Computed values

| formula | symmetry | case | theory | result | experimental value |
|---|---|---|---|---|---|
| Ca3PCl3 perovskite | - | (001) in-plane biaxial strain of -3% | HSE06@PBE | computed band gap 2.66 eV | - |
| hexagonal Pd3Cu3Sn2 | P-6m2 | - | WC | density of states within about 0.2 eV of the Fermi level 0.408 states/eV per atom | - |
| CdZnS2 | P-4m2 | -2.4% biaxial strain in the (001) plane | DFT-PBEsol | elastic constant C33 108.3 GPa; elastic constant C44 32.91 GPa; energy relative to the unstrained cell 6.113 meV/atom; mean in-plane stress, positive in tension -1.766 GPa; Poisson's ratio (Hill average) 0.359; longitudinal speed of sound in a polycrystal 4.750 km/s | - |
| tetragonal BaNi2As2 | - | - | DFT-PBEsol | lattice constant a 4.067 Å; lattice constant c 11.67 Å; density 6.960 g/cm³; mean distance to the nearest neighbour 2.542 Å | a = 4.141, c = 11.642 Å (single crystal, 295 K, single-crystal X-ray diffraction) |